First-principles data

compound; symmetry; case; expt.; theory; result
CuCoNi₂; F4̄3m; -; -; PBE; "mean density of states in a window of roughly ±0.2 eV centred on EF 1.138 states/eV per atom; average vF 1.904 10⁵ m/s; spin polarisation in the vicinity of the Fermi level -69.18 %; largest local spin magnetic moment μ_spin 1.805 μ_B"
NbW₂CN₂; P6̄m2; under biaxial strain of -1.6% in the (0001) plane; -; SCAN; mean density of states in a window of roughly ±0.2 eV centred on EF 0.271 states/eV per atom
MoReSe4; P-6m2; on the lattice of MoReS4; -; LDA; mean density of states in a window of roughly ±0.2 eV centred on EF 0.461 states/eV per atom
ZrVN2; P-3m1; -; -; RPBE; "mean density of states in a window of roughly ±0.2 eV centred on EF 0.468 states/eV per atom; average vF 3.121 10⁵ m/s; spin polarisation in the vicinity of the Fermi level 41.58 %; largest local spin magnetic moment μ_spin 1.207 μ_B"
PtNi₃Ge₂Si₂; P4mm; under biaxial strain of -1% in the (001) plane; -; rVV10; mean density of states in a window of roughly ±0.2 eV centred on EF 0.324 states/eV per atom
NiAs-type FeO; -; uniaxially strained by +1.5% along [112̄0]; FeO (Fm-3m): ordered moment = 4.03 μB (for Fe, for the composition Fe₀.₉₉O, at 8 K, by neutron diffraction, on a powder); PBE; "mean density of states in a window of roughly ±0.2 eV centred on EF 0.818 states/eV per atom; average vF 1.846 10⁵ m/s; largest local spin magnetic moment μ_spin 3.195 μ_B; strain energy Es 0.802 meV/atom; stress along the uniaxial loading direction (positive for tension) 1.694 GPa"
Mn₂NiAgAl₄; Pmmm; -; -; LDA; "mean density of states in a window of roughly ±0.2 eV centred on EF 0.482 states/eV per atom; spin polarisation in the vicinity of the Fermi level -7.98 %; largest local spin magnetic moment μ_spin 2.540 μ_B"
Pt2PdSi; P21/m; -; -; r2SCAN+rVV10; mean density of states in a window of roughly ±0.2 eV centred on EF 0.402 states/eV per atom
PbGeO₂Te; I4mm; constrained to the PbSnO₂Te lattice; -; rev-vdW-DF2; mean density of states in a window of roughly ±0.2 eV centred on EF 0.553 states/eV per atom
Re₂S₃Te; P3m1; -; -; PBE; "mean density of states in a window of roughly ±0.2 eV centred on EF 0.706 states/eV per atom; spin polarisation in the vicinity of the Fermi level 18.19 %; largest local spin magnetic moment μ_spin 0.413 μ_B"
ZrV₂SSe₅; P3m1; (0001) biaxial strain, ε∥ = -3.6%, ε⊥ = 0; -; LDA; "mean density of states in a window of roughly ±0.2 eV centred on EF 0.664 states/eV per atom; spin polarisation in the vicinity of the Fermi level -0.01 %; largest local spin magnetic moment μ_spin 0.174 μ_B"
Sr₂TiNbO₆; P4/mmm; -; -; TPSS; mean density of states in a window of roughly ±0.2 eV centred on EF 0.219 states/eV per atom